Benchmark for C10H6O2N2F6 (P-1)

### Volume
| source | value | notes |
|---|---|---|
| HSE06+D3(BJ) | 10.4 Å³/atom | calculated |
| r2SCAN+rVV10 | 9.56 Å³/atom | calculated |
| SevenNet-0+D3(BJ) (machine-learned potential) | 10.12 Å³/atom | calculated |
| rVV10 | 9.876 Å³/atom | calculated |
| r2SCAN+D3(BJ) | 9.823 Å³/atom | calculated |
| r2SCAN+D4 | 9.841 Å³/atom | calculated |
| expt. | 10.64 Å³/atom | 294 K, diffraction |